Q: What does DFT-PBEsol give for BrFNa2 (R-3m) (with the lattice vectors of Na2FCl) (remark: without LO-TO splitting)?
A: The ω_max(Γ) is 259 1/cm.

Task: estimate the DFT-r2SCAN result for CoGeIrSi (P21) (ε_[001] = +2%, uniaxial).
Answer: a 4.573 Å, cell parameter along the b axis 4.673 Å, cell length c 4.852 Å, ρ 11.27 g/cm³, mean nearest-neighbour distance 2.325 Å and shortest Si–X distance (X in the first shell) 2.299 Å

Task: estimate the DFT (LDA) result for BiPTe2 (P3m1).
Answer: calculated bandgap 0.00 eV

Q: What does r²SCAN+D3(BJ) give for AsIn (remark: without LO-TO splitting)?
A: The ω_max(Γ) is 214 1/cm.
Experimentally, it has a highest zone-centre phonon of 217.3 cm⁻¹ (zinc blende, 300 K, Raman).

Q: What does DFT-PBEsol give for Ge4Ni3Pt (Cmmm) (under an applied pressure of 4 GPa)?
A: The a is 5.836 Å, the cell parameter along the b axis is 11.72 Å, the cell length c is 3.051 Å, the ρ is 10.53 g/cm³, the mean nearest-neighbour distance is 2.552 Å and the shortest Pt–X distance (X in the first shell) is 2.657 Å.

Q: What does DFT (LDA) give for ordered Zr0.5Ti0.5Ge0.5Si1.5 (C2) ((001)-plane biaxial strain: +2%)?
A: The longest Si–neighbour distance in the first coordination sphere is 3.344 Å and the strain along the (001) plane normal is -0.598 %.

Task: estimate the DFT-PBE result for AlCo (C2/m) ((010)-plane biaxial strain: +2%).
Answer: V/N 12.5 Å³ per atom

Task: estimate the PET-OMat-S (machine-learned potential) result for NiPtSi4 (R-3m).
Answer: elastic modulus C44 19.20 GPa, Poisson's ratio (Hill) 0.431, polycrystalline longitudinal sound velocity 4.898 km/s, shear sound speed (polycrystalline) 1.704 km/s and θD^el 234.1 K

Task: estimate the DFT-PBEsol result for B2 FLi (under an applied pressure of 6 GPa).
Answer: V/N 7.5 Å³ per atom
When FLi (Fm-3m) at ambient pressure is measured, the volume is 8.17 Å³/atom (diffraction).

Q: What does DFT-PBE give for GeN2OSi (P21) ((001)-plane biaxial strain: +1.2%) (remark: doubtful)?
A: The hole conductivity effective mass (directional harmonic mean) is 7.479 m₀.

Q: What does DFT-r2SCAN give for Mg2O3Zn (P-3m1) ((0001)-plane biaxial strain: -0.8%)?
A: The V/N is 9.3 Å³ per atom.

Task: estimate the PET-OMat-S (machine-learned potential) result for ordered In0.5Ga0.5P (P3m1) ((0001)-plane biaxial strain: -1.6%).
Answer: V/N 23.1 Å³ per atom